Calculated properties

ZrTi$_2$Se$_6$ in C2/m by r²SCAN+D3(BJ) -> atomic volume 24 Å3/atom
Co$_2$Ag$_3$Al$_2$ in C2/m, -1.6% biaxial strain in the (001) plane by MACE-MPA-0 (machine-learned potential) -> atomic volume 15 Å3/atom
Pb4ZnTe5 in C2/m by r2SCAN -> atomic volume 33 Å3/atom
α-TeO2 in P41212, -1% uniaxial strain along [001] by TM -> atomic volume 14 Å3/atom; vs expt.: unstrained TeO2 (P41212): volume 14.70 Å³/atom (diffraction)
Sr$_3$AsClBr$_2$ in P4/mmm by LDA -> atomic volume 32 Å3/atom
TaTiMn4B2 in Amm2 by r2SCAN (remark: doubtful) -> atomic volume 12 Å3/atom
B2 VRu in Pm-3m, started as P4/mmm by PBEsol -> atomic volume 13 Å3/atom; vs expt.: volume 13.50 Å³/atom (diffraction)
CoCu2Ti4 in R-3m by SevenNet-0 (machine-learned potential) -> atomic volume 15 Å3/atom
litharge (lead(II) oxide), +1% uniaxial strain along [110] by rVV10 -> atomic volume 21 Å3/atom; vs expt.: unstrained PbO (P4/nmm): volume 19.63 Å³/atom (78 K, diffraction)
Nb$_2$MoAl in Pm$\bar{3}$m by r2SCAN -> atomic volume 17 Å3/atom
Mn$_6$SiGeC$_2$ in I$\bar{4}$2m, +3% biaxial strain in the (001) plane by SevenNet-l3i5 (machine-learned potential) -> atomic volume 11 Å3/atom
NiMo in Pm-3m by PBEsol -> atomic volume 13 Å3/atom
CrRh2Pb in I4/mmm by r2SCAN -> atomic volume 16 Å3/atom
Cu2GeP2 in I-42d by r2SCAN -> atomic volume 16 Å3/atom
Ga$_2$AlAs$_3$ in Cm by PBEsol -> atomic volume 23 Å3/atom
InGaP$_2$ in R3m, R3m order with 25% unlike pairs by PET-MAD-S 1.6+D3(BJ) (machine-learned potential) -> atomic volume 23 Å3/atom
KSeO$_4$ in P$\bar{1}$ by r2SCAN -> atomic volume 17 Å3/atom
B$_2$Al$_2$NP$_3$ in P3m1 by MS-B86bl -> atomic volume 14 Å3/atom
Ti2TaMoC3 in P-1, -1% biaxial strain in the (010) plane by PBEsol -> atomic volume 11 Å3/atom
Ag$_4$IrPtNi$_2$Al$_8$ in Fmm2 by MACE-MPA-0 (machine-learned potential) -> atomic volume 15 Å3/atom
NpH2 in Fm-3m, +1.6% biaxial strain in the (001) plane by HSE06 (remark: not the ground state) -> atomic volume 12 Å3/atom
Cd$_3$ZnO$_4$ in Cmmm by MACE-MPA-0 (machine-learned potential) -> atomic volume 13 Å3/atom
VCuAl in P4/nmm, -1.5% biaxial strain in the (100) plane by PBEsol -> atomic volume 13 Å3/atom
Zr4TiVN6 in Amm2 by r2SCAN -> atomic volume 11 Å3/atom
Cd8 Mg2 S1 Se1 Te8 in P1, no. 1, at 1.5 GPa by PBEsol -> atomic volume 31 Å3/atom
Zr$_4$NiPt$_3$Ge$_4$ in Pm by PET-OMat-S (machine-learned potential) -> atomic volume 17 Å3/atom
LaTiNO2 in I212121, +1% biaxial strain in the (001) plane by PBEsol -> atomic volume 12 Å3/atom
stannite Cu$_2$HgGeS$_4$, -3% biaxial strain in the (110) plane by r2SCAN -> atomic volume 19 Å3/atom; vs expt.: unstrained Cu2HgGeS4 (I-42m): volume 19.84 Å³/atom (diffraction)
sulfur dioxide (SO$_2$) in Aea2, -1% uniaxial strain along [010] by rev-vdW-DF2 -> atomic volume 17 Å3/atom; vs expt.: unstrained SO2 (Aea2): volume 18.45 Å³/atom (143 K, diffraction)
PdCuGa2 in P4/mmm by WC -> atomic volume 14 Å3/atom
Ca2Al2Te5 in P-3m1 by PET-OMAD-S+D3(BJ) (machine-learned potential) -> atomic volume 30 Å3/atom
CaBiSeS in R3m by optB86b-vdW -> atomic volume 26 Å3/atom